DFT results

Compound  Symmetry  System  Method  Remark  Result  experiment
ordered Si0.5Ge0.5  P3m1  -  hybrid DFT (HSE06)  -  computed maximum gap around the Fermi energy 1.225 eV; computed HOMO-LUMO gap 1.225 eV  Si0.5Ge0.5 (alloy, amorphous): optical gap 1.45 eV (film, hydrogenated a-Si,Ge:H, about 50 at.% Ge, glow discharge, Tauc plot)
ordered Mg0.5Zn0.5O  P3m1  substitutional Ga on the Zn site (Ga_{Zn}) (site 3 of 3), 16.7% Ga  HSEsol  -  computed maximum gap around the Fermi energy 0.369 eV; computed HOMO-LUMO gap 0.000 eV  Mg0.5Zn0.5O (alloy): band gap 4.5 eV (film, metastable solid solution)
ordered AlTe0.5Se0.5  -  substitutional As on the Te site (As_{Te}) (site 3 of 3) in a sheet, 11.1% As  PBE+D3(BJ)  -  computed maximum gap around the Fermi energy 1.256 eV; computed HOMO-LUMO gap 0.207 eV  -
BiTlSeTe  R3m  neutral Te antisite on the Se site (Te_{Se}), 28-atom cell  hybrid DFT (HSE06)  -  computed maximum gap around the Fermi energy 0.580 eV; computed HOMO-LUMO gap 0.580 eV  -
ordered MoS1.5Se0.5  P3m1  substitutional P on the S site (P_{S}) (site 3 of 3), 1 in 12  PBE+D3(BJ)  -  computed maximum gap around the Fermi energy 0.463 eV; computed HOMO-LUMO gap 0.000 eV  MoS1.5Se0.5 (alloy, P63/mmc): optical gap 1.79 eV (1 layer, photoluminescence)
boron nitride  Fmm2  neutral missing B atom (v_{B}), under +0.75% of biaxial strain in the (010) plane, 24-atom cell  rev-vdW-DF2  doubtful: the moment doesn't fit the electron count, so bands are partly filled on this k-mesh  computed maximum gap around the Fermi energy 2.463 eV; computed HOMO-LUMO gap 0.000 eV  undoped BN (hexagonal, P63/mmc): band gap 5.9 eV
ordered Hf0.75Zr0.25O2  Pmm2  neutral missing O atom (v_{O}) (site 6 of 6), 24-atom cell  PBE0@PBE  -  computed maximum gap around the Fermi energy 3.298 eV; computed HOMO-LUMO gap 2.790 eV  -
CoNaF4  Cmmm  substitutional O on the F site (O_{F}) (next to 1 Co), 6.25% O  DFT (PBEsol)  -  computed maximum gap around the Fermi energy 0.541 eV; computed HOMO-LUMO gap 0.309 eV  -
Cs2MnTe2  C2/c  Ba substituting for Cs, 1 in 12  DFT (r2SCAN)  -  computed maximum gap around the Fermi energy 2.253 eV; computed HOMO-LUMO gap 0.000 eV  -
CsCaCl3  Cmmm  Lu substituting for Ca, under -1.5% of biaxial strain in the (110) plane (on the ordered crystal's own axes), 1 in 6  HSE06+D3(BJ)-ATM  -  computed maximum gap around the Fermi energy 6.316 eV; computed HOMO-LUMO gap 0.000 eV; highest spin moment of any atom 0.302 Bohr magnetons  -
BiNbLi2O6  R-3  substitutional P on the O site (P_{O}), 8.33% P  DFT (PBE)  -  computed maximum gap around the Fermi energy 0.387 eV; computed HOMO-LUMO gap 0.000 eV  -
ordered AlP0.5As0.5  P3m1  substitutional Hg on the Al site (Hg_{Al}) (next to 3 As and 1 P), 1 in 18  DFT (PBEsol)  -  computed maximum gap around the Fermi energy 1.404 eV; computed HOMO-LUMO gap 0.000 eV  -
ordered Ge0.9Si0.1  Cm  -  HSE06@PBE  -  computed maximum gap around the Fermi energy 0.921 eV; computed HOMO-LUMO gap 0.921 eV  -
SnGe2SiO8  P2  neutral O vacancy (site 4 of 4), 24-atom cell  PBE0  -  computed maximum gap around the Fermi energy 3.609 eV; computed HOMO-LUMO gap 3.609 eV  -
PtTiSi  I-4m2  under -0.8% of biaxial strain in the (001) plane (on the ordered crystal's own axes)  DFT (PBEsol)  -  computed maximum gap around the Fermi energy 0.906 eV; computed HOMO-LUMO gap 0.906 eV  -
Cd5S2SeTe2  Cm  -  hybrid DFT (HSE06)  -  computed maximum gap around the Fermi energy 0.876 eV; computed HOMO-LUMO gap 0.876 eV  -
TiSiC2  P3m1  substitutional N on the C site (N_{C}) (site 2 of 6), 1 in 24  DFT (r2SCAN)  -  computed maximum gap around the Fermi energy 1.137 eV; computed HOMO-LUMO gap 0.000 eV  -
Al2GaIn3N6  P3m1  -  DFT (r2SCAN)  -  computed maximum gap around the Fermi energy 0.670 eV; computed HOMO-LUMO gap 0.670 eV  -
SiC  R-3m  As substituting for Si, 1 in 14  r2SCAN+D3(BJ)  -  computed maximum gap around the Fermi energy 0.523 eV; computed HOMO-LUMO gap 0.000 eV  undoped SiC (4H, P63mc): band gap 3.23 eV (300 K)
ordered Sn0.4Si0.6C  Cm  -  DFT (PBE)  -  computed maximum gap around the Fermi energy 1.093 eV; computed HOMO-LUMO gap 1.093 eV  -
GeTiO4  Cmmm  neutral Li at an interstitial site (Li_{i}), 24-atom cell  SCAN  -  computed maximum gap around the Fermi energy 2.012 eV; computed HOMO-LUMO gap 0.000 eV  -
Hg3S2Te  C2  substitutional Se on the S site (Se_{S}), 1 in 8  HSE06@PBE  -  computed maximum gap around the Fermi energy 1.075 eV; computed HOMO-LUMO gap 1.075 eV  -
rutile iron(II) fluoride  -  neutral missing F atom (v_{F}), 24-atom cell  hybrid DFT (HSE06)  doubtful  computed maximum gap around the Fermi energy 1.640 eV  -
defect chalcopyrite ZnGa2S4  I-4  -  PBE0+D4  -  computed maximum gap around the Fermi energy 4.228 eV; computed HOMO-LUMO gap 4.228 eV  -